Calculated properties

Q: What does SevenNet-l3i5 (machine-learned potential) give for CaZnPH (space group P6₃mc)?
A: The bulk modulus is 63 GPa.

Task: estimate the PET-OMAD-S (machine-learned potential) result for Zr₆C (space group P3̄1m).
Answer: bulk modulus 92 GPa

Q: What does rVV10 give for CH3N3O2Se (space group P-1)?
A: The bulk modulus is 16 GPa.

Q: What does SevenNet-l3i5 (machine-learned potential) give for Al4SiC4 (space group P63mc)?
A: The bulk modulus is 166 GPa.
When it is measured, the bulk modulus is 182 GPa (powder, 295 K, energy-dispersive synchrotron X-ray diffraction to 6 GPa).

Q: What does MACE-MPA-0 (machine-learned potential) give for Hf₃Mo₄N₇ (space group C2/m)?
A: The bulk modulus is 285 GPa.

Task: estimate the PET-OMAD-S (machine-learned potential) result for AuCu3 (space group Pmm2).
Answer: bulk modulus 155 GPa
Experiment gives AuCu3 (phase not stated) a bulk modulus of 151.8 GPa (300 K, cubic, from single-crystal elastic constants).

Task: estimate the MACE-MPA-0 (machine-learned potential) result for YNi₃Si₂ (space group P6/mmm).
Answer: bulk modulus 142 GPa

Task: estimate the SevenNet-l3i5 (machine-learned potential) result for Pb₂HgSSe₂ (space group Cmc2₁).
Answer: bulk modulus 20 GPa

Task: estimate the GGA-PBEsol result for Pd₄InSn₂Sb (space group Pmm2).
Answer: bulk modulus 120 GPa

Q: What does vdW-DF3-opt1 give for GeO₂ (space group Pa3̄)?
A: The bulk modulus is 260 GPa.
When GeO2 (rutile, P42/mnm) is measured, the bulk modulus is 258.85 GPa (293 K, adiabatic, Hill average of single-crystal constants, ultrasonic pulse).

Q: What does GGA-PBEsol give for MgMn₄S₃Se₂ (space group R3m) (remark: not the ground state)?
A: The bulk modulus is 46 GPa.

Q: What does GGA-PBEsol give for Li₃VO₄ (space group I4̄3m)?
A: The bulk modulus is 97 GPa.